Simulation summary

Task: estimate the r2SCAN+rVV10 result for La3PdNi2 (space group P4/mmm, tetragonal).
Answer: cell volume per atom 22 Å3/atom

Q: What does SevenNet-l3i5 (machine-learned potential) give for Cu3Pb3Se5Te (space group P3m1, trigonal)?
A: The cell volume per atom is 24 Å3/atom.

When Ba2CaWO6 (I4/m) is measured, the volume is 14.81 Å³/atom (diffraction).
Task: estimate the DFT-HSE06 result for Ba2CaWO6 (space group C2/m).
Answer: cell volume per atom 15 Å3/atom

Q: What does MACE-MPA-0 (machine-learned potential) give for La2PdCuSb2O2 (space group P-4m2)?
A: The cell volume per atom is 21 Å3/atom.

Measurements on BaVS3 (P63/mmc) find a volume of 22.06 Å³/atom (diffraction).
Task: estimate the DFT-r2SCAN result for BaVS3 (space group Pm-3m, cubic) (remark: doubtful).
Answer: cell volume per atom 21 Å3/atom

Task: estimate the SevenNet-l3i5 (machine-learned potential) result for CaIn2Sb (space group P4/mmm, tetragonal).
Answer: cell volume per atom 28 Å3/atom

Task: estimate the PET-OMat-S (machine-learned potential) result for Sc2Hf2CoIrCu2 (space group P-4m2) (+1.5% biaxial strain in the (100) plane).
Answer: cell volume per atom 17 Å3/atom

Q: What does DFT (LDA) give for SbS (space group P-3m1, trigonal) (-1% biaxial strain parallel to (0001))?
A: The cell volume per atom is 24 Å3/atom.

Q: What does DFT-r2SCAN give for In2GaAlO4 (space group I-4, tetragonal)?
A: The cell volume per atom is 15 Å3/atom.

Task: estimate the BEEF-vdW result for TbPtAs (space group F-43m, cubic).
Answer: cell volume per atom 23 Å3/atom

Q: What does DFT-r2SCAN give for Hf3Zr3N2 (space group R32, rhombohedral)?
A: The cell volume per atom is 18 Å3/atom.

Task: estimate the N12 result for Na2BePbP2 (space group P3m1, trigonal).
Answer: cell volume per atom 21 Å3/atom